| Compound | Space group | Case | measured | Method | Volume [Å³/atom] |
|---|---|---|---|---|---|
| monoclinic cobalt aluminum oxide (Co$_{3}$AlO$_{6}$) | Pc | - | - | DFT-r2SCAN | 8.5 |
| monoclinic calcium zinc phosphide (CaZnP$_{2}$) | P2$_{1}$/m | - | - | DFT-r2SCAN | 19.4 |
| orthorhombic Ba$_{6}$Ga$_{2}$Mg$_{2}$O$_{30}$OsSr$_{4}$Ta$_{2}$W$_{3}$ | Immm | - | - | r²SCAN+U | 12.9 |
| triclinic C$_{17}$H$_{50}$Br | P1 | - | - | r²SCAN+rVV10 | 9.0 |
| orthorhombic hafnium manganese cobalt antimonide (HfMn$_{2}$Co$_{3}$Sb$_{3}$) | Imm2 | - | - | DFT-r2SCAN | 17.4 |
| monoclinic SbTe$_{6}$Y$_{3}$ | C2/m | - | - | r²SCAN+rVV10 | 34.8 |
| Ni2Be2Ga | I4/mmm | - | - | DFT-r2SCAN | 9.9 |
| Cs5SiBiAs2 | Pnma | - | - | DFT-r2SCAN | 42.4 |
| rhombohedral HNi$_{3}$Si | R$\bar{3}$c | - | - | DFT-r2SCAN | 8.8 |
| trigonal Fe$_{8}$Mn$_{6}$Si$_{6}$TiV$_{3}$ | P$\bar{3}$m1 | - | - | DFT-r2SCAN | 11.0 |
| orthorhombic cesium cobalt oxide (Cs$_{2}$CoO$_{3}$) | Cmcm | - | - | r²SCAN+U | 22.4 |
| cubic lithium titanium nitride (LiTi$_{3}$N$_{4}$) | Pm$\bar{3}$m | - | - | DFT-r2SCAN | 9.1 |
| monoclinic zinc vanadium oxide (ZnV$_{4}$O$_{11}$) | C2/m | - | - | DFT-r2SCAN | 11.1 |
| triclinic Ba$_{9}$C$_{6}$N$_{20}$O$_{15}$Si$_{12}$ | P1 | - | - | PBE0 | 15.6 |
| monoclinic Cu$_{4}$HfMg$_{2}$O$_{8}$Ti | C2 | - | - | DFT-HSE06 | 12.0 |
| cubic calcium yttrium bismuth selenide (CaY$_{7}$Bi$_{2}$Se$_{6}$) | Fm$\bar{3}$m | - | - | r²SCAN+rVV10 | 25.9 |
| cubic Li-Ni-Al compound LiNiAl$_{2}$ | Fm$\bar{3}$m | - | - | r²SCAN+rVV10 | 12.4 |
| BaCr2VO6 | C2/m | - | - | r²SCAN+U | 12.4 |
| Hf2Ta2C3Se2 | P-3m1 | - | - | r²SCAN+rVV10 | 15.1 |
| monoclinic BiIO$_{7}$Se | P2$_{1}$/c | - | - | r²SCAN+rVV10 | 13.5 |
| cubic Bi$_{6}$Ge$_{17}$Mg$_{49}$Sb$_{4}$ | F$\bar{4}$3m | - | - | DFT-r2SCAN | 24.3 |
| rhombohedral tin antimonide (SnSb$_{4}$) | R$\bar{3}$m | spin polarisation off | - | r²SCAN+rVV10 | 30.2 |
| hexagonal barium gallium tin oxide (BaGa$_{2}$SnO$_{6}$) | P6$_{3}$/m | - | - | DFT-HSE06 | 14.8 |
| Cu4Si2SeS5 | P1 | - | - | DFT-r2SCAN | 17.9 |
| Na2CaPd2 | Pnma | - | - | DFT-r2SCAN | 22.8 |
| BaRu2O8 | C2/m | - | - | DFT-r2SCAN | 16.4 |
| cubic magnesium silver arsenide (MgAgAs) | F$\bar{4}$3m | - | volume 20.25 Å³/atom (diffraction) | DFT-r2SCAN | 20.1 |
| monoclinic AgBa$_{4}$Ca$_{2}$Hf$_{8}$O$_{24}$Y | Pm | - | - | DFT-r2SCAN | 13.7 |
| hexagonal niobium beryllium silicide (NbBeSi) | P6$_{3}$/mmc | - | - | DFT-r2SCAN | 12.9 |
| monoclinic P$_{4}$Pd$_{2}$PtS$_{2}$ | P2$_{1}$/c | - | - | r²SCAN+rVV10 | 17.7 |
| tetragonal CaFGaKN | P4/nmm | - | - | DFT-r2SCAN | 16.8 |
| rhombohedral AsSi$_{2}$ | R$\bar{3}$m | - | - | r²SCAN+rVV10 | 22.0 |